{"compound": "potassium cobalt fluoride", "space_group": "P4/mmm", "system": "+0.8% uniaxial strain along [110]", "measured": "unstrained KCoF3 (Pm-3m): volume = 13.49 Å³/atom (diffraction)", "method": "MACE-MPA-0 (machine-learned potential)", "mean atomic volume [Å³ per atom]": 14.3}